Simulation summary

crystal, space group, system, functional, remark, result, expt.
Cu₂ZnSnS₂Te₂, Fmm2, under an applied pressure of 4 GPa, PBEsol, without LO-TO splitting, maximum zone-center phonon frequency (no LO-TO splitting) 313 cm^-1, -
Ni₂AuCu₃, P4/mmm, -, optPBE-vdW, -, lowest optical phonon frequency at Γ (imaginary shown as negative) 89.20 cm^-1, -
Ba2PdSe, R-3m, -, PBEsol, -, elastic modulus C13 27.62 GPa; elastic modulus C33 55.25 GPa; elastic modulus C44 24.44 GPa; ν_VRH 0.286; polycrystalline longitudinal sound velocity 3.260 km s⁻¹; transverse elastic wave velocity in the polycrystal 1.783 km s⁻¹, -
ordered Cd₀.₂Mg₀.₆Zn₀.₂S₀.₄Te₀.₆, Cm, under biaxial strain of -2.4% in the (001) plane, PBEsol, -, strain energy per atom 5.882 meV per atom; avg. in-plane stress (+ = tension) -1.422 GPa, -
Sn₃Si₆C, Imm2, -, HSE03, -, electronic density of states near the Fermi level (within about 0.2 eV) 0.109 states/eV per atom, -
NaScTe₂, P-3m1, -, PET-OMAD-S (machine-learned potential), -, elastic modulus C44 18.29 GPa; ν_VRH 0.250; polycrystalline longitudinal sound velocity 3.580 km s⁻¹; transverse elastic wave velocity in the polycrystal 2.068 km s⁻¹; Debye temperature (elastic) 224.8 K, -
Au₃Ag₂, C2/m, under biaxial strain of -2.4% in the (001) plane, PBEsol, -, electronic density of states near the Fermi level (within about 0.2 eV) 0.279 states/eV per atom; avg. in-plane stress (+ = tension) -3.060 GPa, -
Cu2CdI4, I-42m, -, r2SCAN, -, formation energy per atom -0.55 eV atom⁻¹, -
Rb₂CdO₂, I4/mmm, -, PBEsol, -, me* 0.63 m₀, -
Ti₂TaSi₂, P4/mbm, -, SevenNet-0 (machine-learned potential), without LO-TO splitting, maximum zone-center phonon frequency (no LO-TO splitting) 413 cm^-1, -
Cd₂Be₃S₃Se₂, R3m, -, PBEsol, -, directional harmonic mean hole mass ⟨1/mh*⟩⁻¹ 0.436 m₀; modulus of rigidity (Hill average) 31.69 GPa; polycrystalline Young's modulus (Hill) 82.34 GPa; elastic modulus C11 100.7 GPa; elastic modulus C12 42.49 GPa, -
BeO, P42/mnm, +4.5% biaxial strain in the (110) plane, PBEsol, -, average volume per atom 7.6 Å³ per atom, unstrained BeO (P42/mnm): volume 6.97 Å³/atom (diffraction)